DFT results

compound	space group	case	method	remark	result	measured
BeCd2HgTe4	#6	biaxially strained by -0.75% in the (010) plane	DFT-PBE	-	mh* (harmonic average over directions) 0.153 m0; energy difference ΔE with respect to the unstrained lattice 0.941 meV/atom; mean in-plane stress σ∥ (positive = tensile) -0.553 GPa	-
SnSiO4	#4	-	DFT-PBE	-	⟨dNN⟩ (Sn site, 4-fold coordination) 1.975 Å	-
GeSiO4	#65	biaxially strained by +3% in the (001) plane	DFT (LDA)	-	energy difference ΔE with respect to the unstrained lattice 20.48 meV/atom; mean in-plane stress σ∥ (positive = tensile) 12.06 GPa	-
indium vanadate	#65	-	DFT-PBE	-	theoretical band gap 0.57 eV	-
barium calcium tungstate	#87	biaxially strained by -3% in the (110) plane	vdW-DF	-	cell volume per atom 15.1 Å³/atom	unstrained Ba2CaWO6 (I4/m): volume = 14.81 Å³/atom (diffraction)
iron	#225	-	SCAN	doubtful	cell volume per atom 12.1 Å³/atom	volume = 11.58 Å³/atom (diffraction)
Al4As3Sb	#38	in the Ga4As3Sb lattice	GFN1-xTB (tight binding)	-	Hill shear modulus 22.93 GPa; Hill Young's modulus EH 56.62 GPa; Hill-averaged Poisson ratio 0.235; vL (polycrystal) 4.214 km/s; aggregate shear-wave velocity VS 2.481 km/s; θD^el 278.8 K	-
NaCuO	#139	+2% (001) biaxial strain, out-of-plane dimension fixed	MACE-MPA-0 (machine-learned potential)	-	energy difference ΔE with respect to the unstrained lattice 4.196 meV/atom; mean in-plane stress σ∥ (positive = tensile) 2.001 GPa	-
Pt2NCl	#77	-	DFT-PBE	-	formation energy from the elements 0.38 eV atom⁻¹	-
PdPt2Ni	Pmmm	-	SevenNet-l3i5 (machine-learned potential)	-	formation energy from the elements 0.00 eV atom⁻¹	-
TiTaSi4	F222	-	rSCAN	-	DOS within ~0.2 eV of EF 0.241 states/eV per atom	-
awaruite (FeNi3)	-	-	DFT-PBEsol	-	formation energy from the elements -0.08 eV atom⁻¹	-
rutile germanium dioxide	#136	shear strain of +1.5% between the [110] and [001] directions	DFT (LDA)	-	theoretical band gap 1.98 eV	unstrained GeO2 (rutile, P42/mnm): band gap = 4.68 eV
nickel oxide	#194	-	DFT-PBE	-	net magnetization 0.83 Bohr magnetons per atom	-
HgTe	P3221	-	GW (G₀W₀@PBE)	-	theoretical minimum direct energy gap 1.262 eV	HgTe (F-43m): band gap = 0 eV (a semimetal, at an unstated temperature)
NbZrV2Si4	Pmm2	-	DFT-r2SCAN	doubtful: it includes the strain energy of another functional's geometry	formation energy from the elements -0.35 eV atom⁻¹	-
BaSrCd4Sb4	#10	-	PET-OMat-S (machine-learned potential)	-	cell volume per atom 32.6 Å³/atom	-
Sr2HfZrO6	#123	-	DFT (LDA)	-	formation energy from the elements -3.71 eV atom⁻¹	-
Hf10MnSn7	#162	-	DFT-PBE	-	cell volume per atom 21.2 Å³/atom	-
TiTaAlC	P-6m2	at 8 GPa	PBEsol+SOC	-	DOS within ~0.2 eV of EF 0.327 states/eV per atom	-
TiSiC2	P3m1	+0.8% biaxial strain in the (11-20) plane	MACE-MPA-0 (machine-learned potential)	without LO-TO splitting	highest optical phonon frequency at Γ 636 1/cm	-
Lu6ZnPbC2	#123	-	DFT-PBEsol	-	cell volume per atom 20.7 Å³/atom	-
Ta3MoO6	#146	-	DFT (LDA)	doubtful: it includes the strain energy of another functional's geometry	formation energy from the elements -2.48 eV atom⁻¹	-
Hf3TiB4	#65	-	DFT-PBE	-	DOS within ~0.2 eV of EF 0.531 states/eV per atom	-
bismuth phosphate	#141	-	DFT-r2SCAN	without LO-TO splitting	highest optical phonon frequency at Γ 1019 1/cm	BiPO4 (P21/c): highest zone-centre phonon = 1076 cm⁻¹ (FTIR of powder)
Y2Ni3PCl	#160	uniaxial strain ε = +2% along [0001]	DFT (LDA)	-	DOS within ~0.2 eV of EF 0.506 states/eV per atom	-
4H-zinc sulfide	-	biaxially strained by -0.8% in the (0001) plane	DFT-r2SCAN	-	theoretical minimum direct energy gap 2.781 eV	unstrained ZnS (4H, P63mc): band gap = 3.85 eV
manganese sulfide	#194	under an applied pressure of 2.5 GPa	DFT-PBE	-	maximum atom-resolved spin moment 2.673 μB	MnS (α, Fm-3m) at ambient pressure: ordered moment = 5 μB (for Mn, 4.2 K)
TiSi3C4	R3m	-	GFN1-xTB (tight binding)	-	cell volume per atom 11.3 Å³/atom	-
LiCuClBr	#156	-	DFT-PBEsol	-	theoretical band gap 1.27 eV	-
CoNi3B2	Fmm2	-	DFT-PBE	-	DOS within ~0.2 eV of EF 0.703 states/eV per atom; spin polarization near the Fermi level -15.67 %; maximum atom-resolved spin moment 0.817 μB	-
antiperovskite La3AlC	-	biaxially strained by -1.5% in the (001) plane	DFT-PBEsol	doubtful: the k-mesh, or the interpolation on it, may be too coarse	DOS within ~0.2 eV of EF 0.788 states/eV per atom	-